Crystal & Symmetry & Case & experimental value & Method & Volume [Å³/atom] \\
\hline
Ca3YPd4 & Im-3m, cubic & - & - & r²SCAN & 21.3 \\
PdBe5 & F-43m, cubic & - & - & r²SCAN & 8.9 \\
HgAsP & R3m, rhombohedral & - & - & r2SCAN+rVV10 & 24.8 \\
YAsO3 & P21/m & - & - & r2SCAN+rVV10 & 12.4 \\
Mg3CdSb8 & P1 & - & - & r2SCAN+rVV10 & 35.5 \\
Sb3BO6 & P21 & - & - & HSE06 & 22.1 \\
BeAlB4 & Cmcm, orthorhombic & - & - & rev-vdW-DF2 & 8.1 \\
BaAg2SnTe4 & I222 & - & - & r²SCAN & 34.8 \\
K2TlW2Mo2O12 & P-4m2, tetragonal & - & - & r²SCAN & 12.6 \\
Ac4Sn3 & I-43d, cubic & spin-paired calculation & - & r²SCAN & 38.3 \\
Ba7PbMn6O20 & Cm, monoclinic & - & - & r2SCAN+U & 14.0 \\
Re3B & R-3c, rhombohedral & - & Re3B (Cmcm): volume 12.21 Å³/atom (diffraction) & r²SCAN & 12.8 \\
silicon dioxide (SiO2) & R32, rhombohedral & - & SiO2 (P3121): volume 12.56 Å³/atom (diffraction) & r²SCAN & 15.9 \\
Tl3Ir5Te10 & C2/m, monoclinic & - & - & r²SCAN & 29.4 \\
Mn3Al3Si2N8 & P3m1 & - & - & r²SCAN & 10.7 \\
Na2Li2Ni2Si17 & I41/amd, tetragonal & spin-paired calculation & - & HSE06 & 17.3 \\
Ag2Mg4ScAlS8 & Cmmm & - & - & r²SCAN & 18.0 \\
DyMg2Rh3 & P-3m1, trigonal & - & - & r²SCAN & 16.4 \\
ordered In0.5Al0.5F2 & Imma, orthorhombic & - & - & r²SCAN & 14.2 \\
YScH2O2 & I-42d, tetragonal & - & - & r²SCAN & 11.0 \\
PdAu2SiSe4 & Ibam & - & - & r2SCAN+rVV10 & 24.0 \\
disilicon tritelluride (Si2Te3) & P-31m, trigonal & - & - & r2SCAN+D4 & 28.5 \\
arsenic(III) oxychloride (AsOCl) & P212121, orthorhombic & - & - & r2SCAN+D4 & 22.4 \\
In6Se2S5 & P-1 & - & - & r²SCAN & 23.3 \\
Ga3AsS3 & R3m & - & - & r2SCAN+rVV10 & 21.3 \\
Y3Te5 & Pmmm & - & - & r2SCAN+rVV10 & 30.7 \\
YScB2N4 & R-3m, rhombohedral & - & - & r²SCAN & 12.9 \\
Hf2Fe3Co & P63/mmc, hexagonal & - & - & r²SCAN & 14.4 \\
tungstic oxide (WO3) & Aea2, orthorhombic & - & WO3 (P21/c): volume 13.22 Å³/atom (diffraction) & HSEsol & 13.7 \\
iron(IV) fluoride (FeF4) & I41/a, tetragonal & - & - & r2SCAN+U & 12.6 \\
NaBiInF6 & F-43m & - & - & r²SCAN & 19.9 \\
CsCuZrSe3 & Cmcm, orthorhombic & - & volume 26.32 Å³/atom (153 K, diffraction) & r2SCAN+rVV10 & 26.4 \\